DFT results

rhombohedral magnesium nitride (Mg3N2) (space group R3m, #160); r2SCAN; bulk modulus K 115 GPa
Sr4HfSb4 (space group P-43n); r2SCAN+rVV10; bulk modulus K 37 GPa
CdIn2GeN4 (space group Pnma); r2SCAN; bulk modulus K 144 GPa
tetragonal manganese iron silicide (MnFeSi4) (space group P4/mmm, #123); r2SCAN; bulk modulus K 189 GPa
Sr3SnTe4 (space group R-3m); r2SCAN+rVV10; bulk modulus K 39 GPa
cubic MgIn intermetallic (space group Fd-3m, #227); r2SCAN; bulk modulus K 46 GPa
orthorhombic ordered Sn0.8Ge0.2Se (space group Pnma, #62); r2SCAN+rVV10; bulk modulus K 30 GPa
trigonal tin bismuth antimonide (SnBi2Sb2) (space group P-3m1, #164); r2SCAN; bulk modulus K 33 GPa
monoclinic MgAl(BO3)(CO3) (space group P2/c, #13); r2SCAN+rVV10; bulk modulus K 168 GPa
hexagonal BaPdCu intermetallic (space group P-6m2, #187); LDA; bulk modulus K 63 GPa
Na2FeO4 (space group Cmcm); r2SCAN+U; bulk modulus K 45 GPa
orthorhombic CdAsP (space group I2_12_12_1, #24); r2SCAN+rVV10; bulk modulus K 51 GPa
rhombohedral In2AsTe (space group R-3m, #166); r2SCAN; bulk modulus K 60 GPa
Zn2Sn2As3P (space group C2); r2SCAN+rVV10; bulk modulus K 68 GPa
tetragonal actinium copper oxide (Ac2CuO4) (space group I4/mmm, #139); r2SCAN+U; bulk modulus K 126 GPa
NaCa2N (space group P-3m1); r2SCAN+rVV10; bulk modulus K 26 GPa
monoclinic dysprosium magnesium titanium oxide (Dy2MgTiO6) (space group P2_1/c, #14); r2SCAN+rVV10; bulk modulus K 187 GPa
HfBeGe (space group P-6m2); PBEsol; bulk modulus K 146 GPa
rhombohedral Ta3C2H (space group R3m, #160); r2SCAN; bulk modulus K 281 GPa
tetragonal titanium nitride (TiN3) (space group P4/mmm, #123); r2SCAN; bulk modulus K 160 GPa
In2S3 (space group P3112); r2SCAN; bulk modulus K 49 GPa; vs experimental value: In2S3 (I41/amd): bulk modulus = 57 GPa (powder, 300 K, synchrotron X-ray diffraction in a diamond anvil cell)
orthorhombic neodymium beryllium oxide (Nd2BeO4) (space group Pna2_1, #33); r2SCAN; bulk modulus K 132 GPa
monoclinic AgSi2P3 (space group Cc, #9); r2SCAN+rVV10; bulk modulus K 96 GPa
ScHf2Ti3CuTe2 (space group Amm2); r2SCAN+rVV10; bulk modulus K 120 GPa
monoclinic CsHgSbTe3 (space group P2_1/c, #14); r2SCAN; bulk modulus K 13 GPa
Th2NpO6 (space group P-3m1); r2SCAN+U; bulk modulus K 203 GPa
orthorhombic rubidium niobium bismuth antimonide (Rb7NbBi2Sb2) (space group Imma, #74); r2SCAN+rVV10; bulk modulus K 11 GPa
rhombohedral silver lead oxide (AgPbO2) (space group R-3m, #166); r2SCAN; bulk modulus K 88 GPa
In2Ga3O6N (space group P3m1); r2SCAN; bulk modulus K 195 GPa
tetragonal BeTa2SiO8 (space group I-4m2, #119); r2SCAN; bulk modulus K 268 GPa
orthorhombic MnNiAl2 intermetallic (space group Pmma, #51); r2SCAN; bulk modulus K 116 GPa
In3As2P (space group Imm2); r2SCAN+rVV10; bulk modulus K 64 GPa